First-principles data

[DFT-PBEsol] Nb2W3C2N3 (#156), point defect Hf_Nb (next to 6 C), 12.5% Hf substitution: density of states within about 0.4 eV of the Fermi level = 0.288 states/eV per atom
[DFT-PBE] NaCl-type yttrium monosulphide, neutral point defect N_i, periodic cell with 32 atoms: density of states within about 0.4 eV of the Fermi level = 0.417 states/eV per atom
[DFT-PBE] niobium diboride (NbB2) (#65): density of states within about 0.4 eV of the Fermi level = 0.321 states/eV per atom
[PW91] YMn6Sn4Ge2 (#191): density of states within about 0.4 eV of the Fermi level = 0.570 states/eV per atom, spin polarisation near the Fermi level = -12.75 %, largest spin moment on one atom = 2.191 μB; vs observed: ordered moment 2.19 μB (hexagonal, Ge on 2c, single crystal, for Mn, 1.5 K, single-crystal neutron diffraction)
[DFT (LDA)] cubic Laves phase HfV2 (remark: doubtful): density of states within about 0.4 eV of the Fermi level = 1.755 states/eV per atom
[DFT (LDA)] indium monobismuthide (InBi) (#129): density of states within about 0.4 eV of the Fermi level = 0.338 states/eV per atom
[DFT-PBE] metallic silver (Ag), point defect Au_Ag, 12.5% Au substitution (remark: doubtful: the k-mesh, or the interpolation on it, may be too coarse): density of states within about 0.4 eV of the Fermi level = 0.296 states/eV per atom
[MS2] Ti5NiBSi2 (#38): density of states within about 0.4 eV of the Fermi level = 0.861 states/eV per atom
[DFT-PBE] SnGe4C (P3m1), In substituting for Sn, 1 in 4: density of states within about 0.4 eV of the Fermi level = 0.181 states/eV per atom
[DFT (LDA)] FeI2 (P-3m1), neutral H interstitial, 27-atom cell: density of states within about 0.4 eV of the Fermi level = 1.042 states/eV per atom, spin polarisation near the Fermi level = -96.99 %, net spin moment of the cell = 35 μB, largest spin moment on one atom = 3.425 μB
[PW91] Pd (Fm-3m) (remark: doubtful): density of states within about 0.4 eV of the Fermi level = 1.668 states/eV per atom
[r2SCAN+rVV10] Hf6CN3 (#6), point defect Zr_Hf (site 1 of 6), 8.33% Zr substitution: density of states within about 0.4 eV of the Fermi level = 0.387 states/eV per atom
[DFT-r2SCAN] CaHg (#65), neutral point defect V_Hg, +1% biaxial strain in the (110) plane, 32-atom supercell (remark: doubtful): density of states within about 0.4 eV of the Fermi level = 0.570 states/eV per atom
[r2SCAN+rVV10] TaInSe2 (#187), point defect Ga_In, 25% Ga substitution: density of states within about 0.4 eV of the Fermi level = 0.366 states/eV per atom
[rVV10] Hf3W3Mo2N8 (#6): density of states within about 0.4 eV of the Fermi level = 0.283 states/eV per atom
[DFT (LDA)] Ag3In2Sn (#123), point defect Li_Ag (next to 4 Ag and 8 In), 16.7% Li substitution: density of states within about 0.4 eV of the Fermi level = 0.329 states/eV per atom